## Y$_{2}$SnN (P6$_{3}$/mmc, hexagonal)
r2SCAN meta-GGA results
σ$_{abs}$/V for a small spherical nanoparticle in water at λ = 400–700 nm: 20 μm²/μm³
σ$_{abs}$/V for a small spherical nanoparticle in water at λ = 700–1350 nm: 5.6 μm²/μm³

## CoRhPt$_{6}$ (P4/mmm, tetragonal)
r2SCAN meta-GGA results
unscreened free-electron (Drude) plasma energy: 6.11 eV
lowest of the three principal unscreened plasma energies: 5.67 eV
−Re(ε)/Im(ε) at a wavelength of 633 nm: 0.65
opaque-surface solar absorptance α$_{sol}$: 25 %
daylight transmittance of a 10 nm film: 15 %
hyperbolic spectral bandwidth Δ(ħω): 0.00 eV

## NbNi$_{4}$ (Imma, orthorhombic)
r2SCAN meta-GGA results
interband contribution to ε$_{2}$ at 3 eV: 22
interband contribution to ε$_{2}$ at 5 eV: 7.9

## FeI3Cl4 (Imm2)
HSE06 hybrid DFT results
computed band gap: 2.0 eV

## Sc$_{2}$Mn$_{2}$Ge$_{2}$C (I4/mmm, tetragonal)
r2SCAN meta-GGA results
elastic modulus c$_{11}$: 208 GPa
elastic modulus c$_{12}$: 64.7 GPa
elastic modulus c$_{13}$: 28.6 GPa
elastic modulus c$_{33}$: 217 GPa
elastic modulus c$_{44}$: 46.9 GPa
elastic modulus c$_{66}$: 87.6 GPa

## Rb$_{3}$TcN$_{3}$ (P2$_{1}$/c, monoclinic)
r2SCAN meta-GGA results
V/N: 22 Å³ per atom

## Gd$_{3}$Si$_{2}$O$_{6}$Cl$_{5}$ (C2/m, monoclinic)
r2SCAN shifted to the HSE06 gap results
refractive index n (λ → ∞): 1.69
electronic dielectric constant: 2.87
index of refraction n for 589 nm light: 1.71
birefringence in the long-wavelength limit: 0.040
Δn at 589 nm: 0.044
ν$_{d}$: 57

## NiTe2 (Pa-3)
r2SCAN meta-GGA results
bulk modulus: 50 GPa
observed: NiTe2 (P-3m1): bulk modulus 53.3 GPa (synchrotron powder XRD at room temperature)

## sodium scandium protactinium sulfide Na2ScPaS4 (P2/m)
r2SCAN meta-GGA results
average QTAIM charge of Na: 0.86 e
average QTAIM charge of Sc: 1.79 e
average QTAIM charge of Pa: 2.04 e
average QTAIM charge of S: -1.39 e

## AgZnIn$_{4}$ (P4/mmm, tetragonal)
r2SCAN meta-GGA results
bulk modulus: 53 GPa

## Cr2MnGaN (Pmm2)
r2SCAN meta-GGA results
V/N: 13 Å³ per atom

## Cs$_{3}$AgF$_{5}$ (P4/mbm, tetragonal)
r2SCAN meta-GGA results
Curie-Weiss temperature θ$_{CW}$: 0.47 K

## Cs$_{2}$IrBr$_{2}$F$_{4}$ (I4/mmm, tetragonal)
r2SCAN+rVV10 results
ΔH$_{f}$: -2.0 eV atom⁻¹

## YMn2PaO8 (C2)
r2SCAN+U results
EFG tensor eigenvalue V$_{zz}$ for Y: -12.1 ×10²¹ V/m²
yttrium electric field gradient (EFG) asymmetry parameter: 0.12

## SrBiPuO$_{6}$ (P$\bar{3}$1c, trigonal)
r2SCAN+U results
largest local spin moment inside an integration sphere: 1.29 μ_B

## Ba2RhPd3In4 (P-4m2)
r2SCAN meta-GGA results
per-atom electron population of the occupied Ba(5p) states: 5.9
occupied Ba 5p band center relative to the Fermi level: -13.60 eV
per-atom electron population of the occupied Rh(4d) states: 8.6
occupied Rh 4d band center relative to the Fermi level: -1.88 eV
per-atom electron population of the occupied Pd(4d) states: 9.4
occupied Pd 4d band center relative to the Fermi level: -3.01 eV